Simulation summary

r2SCAN+rVV10 predicts that Si<sub>2</sub>Te (No. 63) has a volume of 25.9 Å³ per atom.
r²SCAN predicts that Zr<sub>3</sub>GeC (No. 63) has a volume of 17.5 Å³ per atom.
HSEsol gives zinc-blende HgSe (F-43m) a volume of 28.4 Å³ per atom. Measurements on HgSe (F-43m) find a volume of 27.98 Å³/atom (diffraction).
r2SCAN+rVV10 predicts that Ca3Bi2O (Cmcm) has a volume of 26.3 Å³ per atom.